scheelite-type BaWO4 (I4_1/a, tetragonal), In replacing W, substitution level 1/8 by DFT-PBEsol → net spin moment of the cell 3 μB, largest spin moment on one atom 0.550 μB
KAgCdS2 (P2/c, monoclinic), neutral S self-interstitial, 30 atoms per supercell by DFT-HSE06 → calculated widest gap near the Fermi level 2.938 eV, calculated gap between filled and empty levels 2.938 eV [lab value: undoped KAgCdS2 (alloy, P-3m1): band gap 1.92 eV (diffuse reflectance)]
TiAl3 (I4/mmm), Ta substituting for Al (site 5 of 5), 4.17% Ta by DFT-PBEsol → density of states within about 0.4 eV of the Fermi level 0.425 states/eV per atom
TiMo2NbTe3Se5 (Pm, monoclinic) by r²SCAN+rVV10 → volume 23.4 Å³ per atom
TiIr4Zn2Ga (P4/mmm, tetragonal), neutral Ti antisite on the Ir site, 32-atom cell, chemical potentials of the pure elements by MACE-MPA-0 (machine-learned potential) → defect formation energy 0.34 eV
VW3Cr2B4 (C2, monoclinic) by rev-vdW-DF2 → density of states within about 0.4 eV of the Fermi level 0.553 states/eV per atom
Hg2TeBr3 (P2_1/c, monoclinic), neutral vacancy on the Hg sublattice (4-fold site), 24 atoms per supercell by PBEsol+D3(BJ) → calculated widest gap near the Fermi level 1.114 eV, calculated gap between filled and empty levels 1.114 eV [lab value: undoped Hg2TeBr3 (P21/c): band gap 2.03 eV (optical absorption edge)]
ordered Sn0.4Ge0.6Se0.4Te0.6(11-20) surface (R3m, rhombohedral), 8.3 Å thin film by HISS → calculated band gap 1.19 eV
MgHfZn2(110) surface (Fm-3m, cubic), 6.9 Å thin film by DFT-HSE06 (remark: doubtful: it includes the strain energy of another functional's geometry) → surface energy 1.34 J/m²
Ti2Ru6C (Fm-3m) by MACE-MPA-0 (machine-learned potential) → shear modulus (Hill average) 77.53 GPa, Young's modulus (Hill average) 211.5 GPa, elastic constant C11 343.6 GPa, elastic constant C12 216.4 GPa, elastic constant C44 88.49 GPa, highest zone-centre vibration of the computed cell 599.0 cm⁻¹
RbY2TlS4(11-20) surface (P-6m2, hexagonal), 8.0 Å thin film by MACE-MPA-0 (machine-learned potential) → surface energy 0.56 J/m²
In2GaNSb2(11-20) surface (P3m1, trigonal), 10.3 Å thin film by r²SCAN+D3(BJ)+SOC → ionization potential 4.47 eV